crystal & space group & system & method & remark & result & experimental value \\
\hline
ordered Sn$_{0.5}$Ge$_{0.25}$Si$_{0.25}$ (11$\bar{2}$0) surface & R3m & hydrogen-terminated film, 4.3 Å thick & PBE+D3 & - & calculated E$_{gap}$ 1.71 eV & - \\
Co3NiSi8 & Pm-3m & neutral Si-on-Co antisite, 24-atom cell, from the pure elements & LAK & doubtful: it includes the strain energy of another functional's geometry & defect formation energy 2.81 eV & - \\
zinc silicon nitride & P3m1 & - & LDA & - & a 3.024 Å; c-axis length 5.161 Å & - \\
CsRbPt3S4 & Fmm2 & - & PBEsol & - & formation energy from the elements -0.76 eV per atom & - \\
MoSSe & P$\bar{3}$m1 & atomically thin sheet, 2L & HSE06@PBE & - & calculated E$_{gap}$ 1.71 eV & MoSSe (P3m1): optical gap 1.68 eV (film, 1 layer, photoluminescence) \\
Sb$_{2}$STe$_{2}$ & - & neutral S vacancy in a sheet, simulation box of 35 atoms & HSEsol & doubtful & VBM depth below vacuum 5.29 eV & - \\
Hf$_{3}$Ge$_{2}$ & P4/mbm & - & r2SCAN & - & mean density of states in a window of roughly ±0.4 eV centred on E$_{F}$ 0.573 states/eV per atom & - \\
InScO$_{3}$ (100) surface & C2/m & 5.7-Å-thick slab & PBEsol & - & calculated E$_{gap}$ 1.95 eV & - \\